DFT results

Fe-Co-Pd compound Fe₂CoPd [No. 160] / EAM (force field) / C44: 44.34 GPa / VRH Poisson's ratio: 0.352 / isotropic aggregate V_P: 4.800 km s⁻¹ / shear sound speed (polycrystalline): 2.294 km s⁻¹ / elastic Debye temperature θ_D: 330.8 K
InGa2AlSb4 [R3m] / SevenNet-0 (machine-learned potential) / C44: 13.67 GPa / VRH Poisson's ratio: 0.344 / hardness (Vickers, empirical estimate): 2.161 GPa / isotropic aggregate V_P: 3.455 km s⁻¹ / shear sound speed (polycrystalline): 1.687 km s⁻¹ / elastic Debye temperature θ_D: 178.2 K
wurtzite InN, at 3 GPa / GFN1-xTB (tight binding) / C44: 22.85 GPa; vs observed: InN (P63mc): C44 55 GPa (film, grazing-incidence inelastic x-ray scattering)
Sc3TiO6 [P-62m] / SevenNet-l3i5 (machine-learned potential) / C44: 28.99 GPa / VRH Poisson's ratio: 0.356 / isotropic aggregate V_P: 6.959 km s⁻¹ / shear sound speed (polycrystalline): 3.287 km s⁻¹ / elastic Debye temperature θ_D: 453.3 K
tungsten manganese iron boride W₄MnFeB₄ [No. 83] / SevenNet-l3i5 (machine-learned potential) / C44: 171.2 GPa
Nb2S3Se [P3m1] / PBE+D3(BJ) / C44: 3.59 GPa / VRH Poisson's ratio: 0.330
Cr2W3N5 [P-6m2] / PET-OMat-S (machine-learned potential) / C44: 26.65 GPa / VRH Poisson's ratio: 0.330
GeHfO₄ [No. 113] / MACE-MPA-0 (machine-learned potential) / C44: 103.4 GPa / VRH Poisson's ratio: 0.273 / isotropic aggregate V_P: 6.388 km s⁻¹ / shear sound speed (polycrystalline): 3.567 km s⁻¹ / elastic Debye temperature θ_D: 529.7 K
MgCd4O5 [R3m] / MACE-MPA-0 (machine-learned potential) / C44: 16.25 GPa
face-centered cubic Pd / DFT-PBE / C44: 64.99 GPa; vs observed: C44 71.73 GPa (fcc, single crystal, 300 K, adiabatic)
ruthenium cobalt nickel silicide RuCoNi₂Si₈ [No. 123] / PET-OMat-S (machine-learned potential) / C44: 64.22 GPa / VRH Poisson's ratio: 0.361 / isotropic aggregate V_P: 6.622 km s⁻¹ / shear sound speed (polycrystalline): 3.086 km s⁻¹ / elastic Debye temperature θ_D: 432.9 K
BaFe2ZrO6 [R3] / PET-OMat-S (machine-learned potential) / C44: 42.31 GPa / VRH Poisson's ratio: 0.293 / isotropic aggregate V_P: 5.926 km s⁻¹ / shear sound speed (polycrystalline): 3.205 km s⁻¹ / elastic Debye temperature θ_D: 454.4 K
W [Im-3m] / DFT (LDA) / C44: 152.3 GPa / VRH Poisson's ratio: 0.294 / isotropic aggregate V_P: 5.267 km s⁻¹ / shear sound speed (polycrystalline): 2.844 km s⁻¹ / elastic Debye temperature θ_D: 380.3 K; vs observed: C44 157 GPa (bcc, single crystal), Poisson's ratio 0.28 (bcc), longitudinal speed of sound 5.22 km/s (polycrystal, 295 K), transverse speed of sound 2.89 km/s (polycrystal, 295 K), Debye temperature 400 K (calorimetric, low-temperature limit)
CuIn2GeO6 [P-6m2] / MACE-MPA-0 (machine-learned potential) / C44: 71.17 GPa / VRH Poisson's ratio: 0.385 / isotropic aggregate V_P: 5.569 km s⁻¹ / shear sound speed (polycrystalline): 2.406 km s⁻¹ / elastic Debye temperature θ_D: 352.3 K
aluminum tungsten nitride AlWN₂ [No. 164] / PET-OMat-S (machine-learned potential) / C44: 201.7 GPa / VRH Poisson's ratio: 0.236 / isotropic aggregate V_P: 7.368 km s⁻¹ / shear sound speed (polycrystalline): 4.334 km s⁻¹ / elastic Debye temperature θ_D: 678.2 K
Zr2HfCN2 [I4/mmm] / SevenNet-l3i5 (machine-learned potential) / C44: 119.7 GPa / VRH Poisson's ratio: 0.267 / isotropic aggregate V_P: 6.973 km s⁻¹ / shear sound speed (polycrystalline): 3.933 km s⁻¹ / elastic Debye temperature θ_D: 562.1 K